Calculated properties

| formula | symmetry | experimental value | theory | result |
|---|---|---|---|---|
| calcite-type ScBO3 | R-3c | volume 9.93 Å³/atom (diffraction) | DFT-LDA | volume 9.7 Å³ per atom |
| monoclinic Ti₂Ni₃ | #12 | - | r²SCAN | formation energy -0.35 eV per atom |
| NbW3MoC5 | P3m1 | - | r²SCAN | density of states within about 0.2 eV of the Fermi level 0.258 states/eV per atom |
| AuPt2Sn | P4/mmm | - | RPA@r2SCAN | formation energy -0.24 eV per atom |